Computed values

Rh2AuZn3 (Cmmm, no. 65) / SevenNet-l3i5 (machine-learned potential) / heat of formation -0.4 eV per atom
Mg2SeS (P3m1, no. 156), superlattice with a 3 + 3 repeat / DFT (r2SCAN) / crystallographic density D_x 2.724 g cm⁻³ / average nearest-neighbor distance 2.488 Å / length of lattice vector a 4.118 Å / unit-cell parameter c 19.88 Å / average bond length from Se to its 4 closest atoms 2.549 Å / average bond length from S to its 4 closest atoms 2.473 Å
PtNiSi (F-43m, no. 216) / hybrid DFT (HSE06) / calculated VBM–CBM gap 0.0 eV; vs experiment: PtNiSi (P-62m): band gap 0 eV (metallic, no gap)
CdInAsTe (R3m, no. 160) / PET-OMat-S (machine-learned potential) / cell volume per atom 33 A^3/atom
Hf3PbO8 (Immm, no. 71), -3% (001) biaxial strain, out-of-plane dimension fixed / optB86b-vdW / calculated VBM–CBM gap 2.0 eV
ScZr3 (P4/mmm, no. 123) / DFT (r2SCAN) / ρ_0λ within the basal plane 9.801 10⁻¹⁶ Ω m² / ρ_0λ along c 13.31 10⁻¹⁶ Ω m²
SnMgSSe (P-4m2, no. 115) / PET-OMAD-S (machine-learned potential) (remark: without LO-TO splitting) / highest phonon wavenumber at q = 0 (without LO–TO splitting) 315 cm-1
LaPdSi (P-6m2, no. 187), -1.2% axial strain in the [1-100] direction / hybrid DFT (HSE06) (remark: without LO-TO splitting) / highest phonon wavenumber at q = 0 (without LO–TO splitting) 306 cm-1
Au2SnBr6 (R-3, no. 148), external pressure of 4 GPa / vdW-DF3-opt1 / cell volume per atom 25 A^3/atom
LiBO2 (Cc, no. 9) / DFT (r2SCAN) / calculated VBM–CBM gap 5.8 eV; vs experiment: LiBO2 (P21/c): optical gap 7.56 eV (vacuum-UV transmission cutoff)
BiSb3O8 (C2, no. 5), biaxially strained by +1% in the (001) plane / B3LYP / calculated lowest direct band-gap energy E_dir 4.227 eV
Sr4SbAs (Cmcm) / OFR2 / cell volume per atom 34 A^3/atom
Mg3Rh3In (R-3m, no. 166) / HISS / density of electronic states g(E) within roughly 0.2 eV on either side of the Fermi level 0.202 states/eV per atom
Mg3Cu2In (P4/mmm, no. 123) / DFT (r2SCAN) / lowest optical-branch frequency at the BZ center (negative for an imaginary mode) 60.39 cm-1
Ti2Pb (Cmcm, no. 63) / LDA (VWN) / density of electronic states g(E) within roughly 0.2 eV on either side of the Fermi level 1.248 states/eV per atom
YSc2GaN4 (Cmmm, no. 65), biaxially strained by -1.6% in the (001) plane / PBEsol on HSE06 bands + SOC / spherically averaged electron mobility μ_n (300 K) 535.0 cm²/(V s) / average electron mobility in the strained plane at 300 K 463.7 cm²/(V s) / electron mobility μ_e normal to the strain plane at 300 K 677.6 cm²/(V s) / μ_h (300 K, directional average) 283.3 cm²/(V s) / μ_p (∥ strained plane, avg., 300 K) 332.0 cm²/(V s) / hole drift mobility perpendicular to the plane of strain (T = 300 K) 186.1 cm²/(V s)